Rb2AgVS4 (space group Fddd) was studied in HSE06, where its calculated band gap equals 2.41 eV. wurtzite MgTe (space group P63mc) was studied in RPBE, where its calculated band gap equals 2.41 eV. In experiments on it, the band gap is 3.49 eV (β, wurtzite, direct). Within HSE06+D3, ErBiW2O9 (space group Pnma) (remark: 4f levels left out) is found to have a calculated band gap of 4.11 eV. platinum diselenide (space group P-3m1) (based on the r2SCAN crystal structure) was studied in r2SCAN0 (remark: it relaxed far from the starting structure), where its calculated band gap equals 1.56 eV. When PtSe2 (1T, P-3m1) is measured, the band gap is 0.62 eV (film, bilayer, scanning tunneling spectroscopy). Ba6SbB3S12 (space group P2_1/c) (after r2SCAN+rVV10 structural relaxation) was studied in r2SCAN0, where its calculated band gap equals 4.26 eV. gamma-germanium nitride (space group Fd-3m) was studied in r2SCAN, where its calculated band gap equals 2.64 eV. LBO (lithium triborate) (space group Pna2_1) was studied in HSE06, where its calculated band gap equals 8.32 eV. In experiments on it, the band gap is 7.75 eV (298 K, direct). B1 lead selenide (after r2SCAN+rVV10 structural relaxation) was studied in LC-ωPBE, where its calculated band gap equals 4.41 eV. Experimentally, it has a band gap of 0.27 eV (halite). ilmenite cobalt(II) titanate (lattice parameters and atomic positions from r2SCAN+U) was studied in LC-ωPBE, where its calculated band gap equals 9.18 eV. As measured, CoTiO3 (R-3) has a band gap of 2.2 eV. rhodium triarsenide (space group Im-3) was studied in HSE06+D3, where its calculated band gap equals 0.00 eV. Within G₀W₀@r2SCAN, Na2CdGe2Se6 (space group Cc) (on the r2SCAN+rVV10 structure) is found to have a calculated band gap of 3.00 eV. BaSnS2 (space group P21/c) was studied in PBE0, where its calculated band gap equals 2.90 eV. As measured, it has a band gap of 2.4 eV (monoclinic). Within r2SCAN+rVV10, rock-salt ytterbium monoselenide is found to have a calculated band gap of 0.00 eV. In the lab, YbSe (Fm-3m) shows a band gap of 1.35 eV (lower end of a quoted experimental range). Within G₀W₀@r2SCAN, plus r2SCAN's shift by spin-orbit coupling, wurtzite zinc sulphide (space group P6_3mc) (based on the r2SCAN crystal structure) is found to have a calculated band gap of 3.75 eV. Measurements on it find a band gap of 3.91 eV (2H, 2 K, gap at Gamma). Within B3LYP, omeiite (OsAs2) (space group Pnnm) is found to have a calculated band gap of 1.63 eV. In the lab, it shows an optical gap of 0.9 eV (300 K, direct). Within BEEF-vdW, orthorhombic zinc monoantimonide is found to have a calculated band gap of 0.00 eV. Experiment gives it a band gap of 0.56 eV (298 K, from conductivity slope or optical absorption edge, not stated which). Within HSE06, mercury(I) sulfate (space group P2/c) is found to have a calculated band gap of 3.39 eV. Cs2Ag2TiS4 (space group P42/mcm) was studied in HSE06+D3, where its calculated band gap equals 2.33 eV. In experiments on it, the band gap is 2.44 eV (optical absorption). Within revPBE, cesium bismuth telluride (space group C2/m) (remark: it relaxed far from the starting structure) is found to have a calculated band gap of 0.61 eV. Experimentally, CsBi4Te6 (C2/m) has a band gap of 0.1 eV (powder, 295 K, infrared diffuse reflectance). spinel cadmium ferrite was studied in HSE06, where its calculated band gap equals 3.39 eV. As measured, it has a band gap of 2.3 eV (n-type). Within HSE06+D3, silver dimolybdate (space group P-1) is found to have a calculated band gap of 3.28 eV. In experiments on it, the band gap is 2.63 eV (diffuse reflectance). gallium tribromide (space group P2_1/c) was studied in r2SCAN+rVV10, where its calculated band gap equals 3.68 eV. beta-ruthenium tetraphosphide (based on the r2SCAN crystal structure) was studied in DD-r2SCANH with spin-orbit coupling, where its calculated band gap equals 1.67 eV. In experiments on RuP4 (P-1), the band gap is 0.64 eV (h, triclinic, powder, 400 to 550 K, thermal gap, twice the resistivity activation energy, resistivity vs temperature). CaB3O3(OH)5·4H2O (space group P21/c) was studied in revTPSS, where its calculated band gap equals 5.49 eV.